C₄H₁₂I₄N₂ (P1̄, #2), at 6 GPa by HSE => volume 11.6 Å³ per atom [measured: C4H12I4N2 (P-1) at ambient pressure: volume 14.31 Å³/atom (85 K, diffraction)]